Calculated properties

Formula; Space group; System; Theory; Remark; Result; experiment
CuSe₃Br; Pmna, no. 53; -; optB88-vdW; -; "effective isotropic shear modulus μ 11.9 GPa; polycrystalline elastic modulus E 30.5 GPa; Poisson's ratio of a randomly oriented polycrystal 0.282; elastic stiffness constant C11 71.8 GPa; elastic stiffness constant C12 12.8 GPa; elastic stiffness constant C13 22.6 GPa"; -
cubic EuF₂; -; -; r2SCANh; -; "effective isotropic shear modulus μ 33.8 GPa; polycrystalline elastic modulus E 88.4 GPa; Poisson's ratio of a randomly oriented polycrystal 0.308; elastic stiffness constant C11 125 GPa; elastic stiffness constant C12 52.7 GPa; elastic stiffness constant C13 52.7 GPa"; shear modulus 30.81 GPa (fluorite, 300 K, Hill average, ultrasonic pulse), Poisson's ratio 0.294 (fluorite, single crystal, 300 K, Hill average of single-crystal constants, ultrasonic pulse), C11 107.4 GPa (fluorite, single crystal, 300 K, ultrasonic), C12 50.1 GPa (fluorite, single crystal, 77 K, ultrasonic)
cubic SrF2; Fm-3m; -; vdW-DF2; -; theoretical energy band gap 6.35 eV; -
B2 RuGa; -; -; revTPSS; -; enthalpy of formation -0.38 eV per atom; formation enthalpy -70.8 kJ/mol, or -0.367 eV per atom (give or take 0.024, by direct synthesis calorimetry)
KEuPSe₄; P2₁/m, no. 11; r2SCAN+rVV10 optimized structure; HSE06; -; theoretical minimum direct band gap 1.58 eV; band gap 1.88 eV
covellite CuS; P6₃/mmc, no. 194; -; HSE06+D3; the same as without the splitting, since it is a metal in HSE06+D3; highest zone-center phonon frequency with LO-TO splitting 531 cm-1; -
Li; Im-3m; -; BLYP; -; a-axis lattice constant 3.422 Å; a = 3.51 Å (bcc, 298 K)
CsCl-type TmZn; -; -; r2SCAN+D4; -; enthalpy of formation -0.39 eV per atom; -
Pd₂Al; Pnma, no. 62; -; optB86b-vdW; -; volume 14.4 Å^3/atom; -
Zr₂InC MAX phase; -; -; SCAN; -; enthalpy of formation -0.85 eV per atom; -
CuSO4; Pnma; -; optB88-vdW; -; Cu spin moment 0.57 μ_B; ordered moment 0.8 μB (CuSO4 type, for Cu, neutron diffraction)
double perovskite Sr₂CaWO₆; P2₁/c, no. 14; at the r2SCAN geometry; G₀W₀@PBE; -; theoretical energy band gap 5.05 eV; band gap 3.6 eV (powder, diffuse reflectance)
InVO4; Cmcm; on the r2SCAN structure; PBEsol with its own U and V; -; theoretical energy band gap 3.60 eV; -
MnSn₂; I4/mcm, no. 140; -; LDA; -; "a-axis lattice constant 6.409 Å; unit-cell edge length c 5.274 Å"; a = 6.65, c = 5.43 Å (CuAl2 type (C16))
rock-salt NaCl; Fm-3m; on the r2SCAN structure; r2SCAN with independent particles and r2SCAN's gap; -; ε∞ 2.59; electronic permittivity 2.25 (NaCl structure, square of refractive index)
monoclinic Li₂CO₃; -; -; revPBE+D3; -; ε∞ 2.41; -